B3LYP predicts that wurtzite CuH has a volume of 8.6 Å³ per atom. Measurements on it find a volume of 8.36 Å³/atom (diffraction).
r2SCAN+rVV10 predicts that LaB4 in P4/mbm has a cohesive energy E_coh of 6.52 eV/atom.
PBE+D3 gives CaV2O6 in C2/m a computed band gap E_g of 2.78 eV.
r2SCAN0 gives Cu12Sb4S13 tetrahedrite a unit cell dimension a of 10.350 Å. In experiments on it, a = 10.391 Å (tetrahedrite).
r2SCAN0 predicts that Ca3Al2Si3O12 garnet has a computed lowest direct bandgap of 8.34 eV.
PET-OMATPES (a learned potential that was trained on r2SCAN), at its own relaxed structure and not DFT's predicts that tetragonal CeC2 in I4/mmm has an enthalpy of formation of -0.32 eV/atom. In experiments on it, the formation enthalpy is -97.1 kJ/mol (tetragonal, 298 K).
r²SCAN predicts that zinc blende InP in F-43m has a volume of 25.8 Å³ per atom. Experimentally, it has a volume of 25.41 Å³/atom (diffraction).
HSE06+D3 gives Eu3Fe5O12 in Ia-3d a μ_spin(Eu) of 5.92 Bohr magnetons and a μ_spin(Fe) of 4.01 Bohr magnetons.
PET-OMAD, Reuss's bound at 300 K, on a structure that the potential relaxed and DFT didn't gives carobbiite (KF) a K_0 of 27 GPa. Measurements on KF (Fm-3m) find a bulk modulus of 30.28 GPa (rock salt, 295 K, isothermal, from single-crystal constants, ultrasonic pulse).
G0W0 from r2SCAN predicts that monoclinic Sm2O3 (structure relaxed at the r²SCAN level) (remark: 4f levels left out) has a computed band gap E_g of 5.88 eV. When Sm2O3 (B-form, C2/m) is measured, the optical gap is 5.04 eV (film, 298 K, UV absorption edge).
r2SCANh gives Sr2(VO)3(SeO3)5 in Pnma (at the r2SCAN+U geometry) a computed lowest direct bandgap of 3.24 eV.
r2SCAN0 predicts that Ba8Sn4S15 in Pca2_1 has a computed lowest direct bandgap of 3.89 eV. Measurements on Ba8Sn4S15 (Pca21) find a band gap of 2.31 eV (orthorhombic).